Calculated properties

DFT-r2SCAN predicts that K2BeSnF6 [P1] has an electron effective mass of 1.70 m_e.

DFT-r2SCAN gives Ca2GaRhO5 [Cmc2_1] a ΔE(VB1–VB2) of 0.00 eV.

r²SCAN+U gives NaCaMgCrSi4O12 [C2] a width of the fully spin-polarized energy window below the VBM of 0.82 eV and a spin splitting between the conduction band edges of 1.12 eV.

DFT-r2SCAN predicts that V6NiGe [Pm-3] has an imaginary part of the interband dielectric function at 0.5 eV of 84, an imaginary part of the interband dielectric function at 0.75 eV of 69, an imaginary part of the interband dielectric function at 1 eV of 61, an imaginary part of the interband dielectric function at 1.25 eV of 60, an imaginary part of the interband dielectric function at 1.5 eV of 54 and an imaginary part of the interband dielectric function at 2 eV of 31.

r²SCAN+rVV10 gives AgBi4Te7 [P-3m1] a plasma energy ħω_p of 1.72 eV, a root-mean-square Fermi velocity of 2.64 ×10⁵ m/s, a λ × ρ_0 of 48.2 ×10⁻¹⁶ Ω m², a smallest principal plasma frequency of 1.19 eV, a largest principal plasma frequency of 1.94 eV and a ρ × λ (best axis) of 39.7 ×10⁻¹⁶ Ω m².

Experimentally, PdF4 (Fdd2) has a volume of 12.57 Å³/atom (diffraction). r²SCAN+rVV10 predicts that PdF4 (palladium(IV) fluoride) [P2/c] has an average volume per atom of 13.1 Å^3/atom.

DFT-r2SCAN gives Hf3Ni2Rh2As4 [Pm] an average volume per atom of 16.5 Å^3/atom.

DFT-r2SCAN predicts that Ir2Zn3Sn2 [P6_3/mmc] has a volume-normalised absorption cross-section of a small spherical particle in water over 400–700 nm of 20 μm²/μm³ and a volume-normalised absorption cross-section of a small spherical particle in water over 700–1350 nm of 7.1 μm²/μm³.